DFT results

Task: estimate the GGA-PBEsol result for Ga$_3$In$_3$P$_4$As$_2$ (C222) (2 + 2 superlattice).
Answer: atomic volume 24 Å3/atom

Task: estimate the r²SCAN result for NbMgCaN$_3$ (C2).
Answer: atomic volume 14 Å3/atom

Task: estimate the MACE-MPA-0+D3(BJ) (machine-learned potential) result for magnesium selenide (P4$_2$/mnm).
Answer: atomic volume 27 Å3/atom

Q: What does GGA-PBEsol give for ditantalum silicide (I4/mcm)?
A: The atomic volume is 16 Å3/atom.

Task: estimate the r²SCAN result for MgP$_2$ (I4$_1$22).
Answer: atomic volume 21 Å3/atom

Q: What does MACE-MPA-0 (machine-learned potential) give for Pt$_2$Ni$_3$Co$_3$ (Pmmm) (1 + 1 superlattice)?
A: The atomic volume is 12 Å3/atom.

Q: What does r²SCAN give for scandium sesquitelluride (I4$_1$md)?
A: The atomic volume is 43 Å3/atom.
As measured, Sc2Te3 (Fddd) has a volume of 29.41 Å³/atom (298 K, diffraction).

Q: What does PET-OMat-S (machine-learned potential) give for PtCoLa (Imma)?
A: The atomic volume is 21 Å3/atom.

Q: What does HSEsol give for Au$_2$TiSc (Pmm2) (1 + 1 superlattice)?
A: The atomic volume is 18 Å3/atom.

Q: What does r²SCAN give for AlVO4 (Fd-3m)?
A: The atomic volume is 11 Å3/atom.

Q: What does GGA-PBEsol give for IrCeSi (I4$_1$md)?
A: The atomic volume is 20 Å3/atom.
Experiment gives IrCeSi (P213) a volume of 20.75 Å³/atom (diffraction).

Task: estimate the MACE-MPA-0 (machine-learned potential) result for Ga$_2$Zn$_2$O$_5$ (R3m).
Answer: atomic volume 11 Å3/atom

Q: What does r²SCAN give for Ga$_4$LaMg (F-43m)?
A: The atomic volume is 21 Å3/atom.

Q: What does PET-OMAD-S (machine-learned potential) give for CdZnBa$_4$ (P4/nmm) (2 + 2 superlattice)?
A: The atomic volume is 42 Å3/atom.

Q: What does PET-MAD-S 1.6 (machine-learned potential) give for Nb$_4$Se$_3$S$_3$ (Pm) (1 + 1 superlattice)?
A: The atomic volume is 20 Å3/atom.

Q: What does r²SCAN give for Sc$_6$SiGeS$_4$ (Pmmm) (1 + 1 superlattice)?
A: The atomic volume is 19 Å3/atom.

Q: What does PET-MAD-S 1.6 (machine-learned potential) give for Ti$_3$Ta$_3$Ge$_2$ (R-3) (2 + 2 superlattice)?
A: The atomic volume is 16 Å3/atom.

Task: estimate the HSE result for AgPtRh (P2/m) (1 + 1 superlattice).
Answer: atomic volume 15 Å3/atom

Task: estimate the TM result for GaAlCr$_5$Mo (Pmm2) (1 + 1 superlattice) (remark: doubtful: the cell isn't fully relaxed).
Answer: atomic volume 12 Å3/atom

Q: What does GGA-PBEsol give for In2AsP (P4/nmm) (2 + 2 superlattice)?
A: The atomic volume is 22 Å3/atom.

Task: estimate the GGA-PBEsol result for Na2Sr2ZnHgBi2 (P-4m2) (2 + 2 superlattice).
Answer: atomic volume 29 Å3/atom

Task: estimate the EAM (force field) result for PdPtW (Imm2).
Answer: atomic volume 16 Å3/atom

Task: estimate the MACE-MPA-0 (machine-learned potential) result for Cs3Ag2I (P4/mmm).
Answer: atomic volume 48 Å3/atom

Task: estimate the r²SCAN result for SbInO$_3$ (R3c).
Answer: atomic volume 16 Å3/atom

Task: estimate the DFT-LDA result for ZnMgO$_2$ (P3m1) (2 + 2 superlattice).
Answer: atomic volume 12 Å3/atom

Q: What does HSE give for NiCsS$_2$ (R-3m)?
A: The atomic volume is 22 Å3/atom.

Q: What does r²SCAN give for TmAl3 (Pm-3m)?
A: The atomic volume is 19 Å3/atom.

Task: estimate the SevenNet-l3i5 (machine-learned potential) result for Pt$_8$CeLa (P4/mmm) (1 + 1 superlattice).
Answer: atomic volume 19 Å3/atom

Task: estimate the GGA-PBEsol result for Al$_2$Si$_2$SbP (Pm) (1 + 1 superlattice).
Answer: atomic volume 23 Å3/atom

Q: What does r²SCAN give for SnGeSi$_2$C$_2$ (Pmm2) (2 + 2 superlattice)?
A: The atomic volume is 15 Å3/atom.

Q: What does GGA-PBEsol give for Zr$_3$Hf$_3$CN (P312) (2 + 2 superlattice)?
A: The atomic volume is 18 Å3/atom.

Q: What does PET-OMat-S (machine-learned potential) give for Al$_4$FeMn (P4/mmm)?
A: The atomic volume is 13 Å3/atom.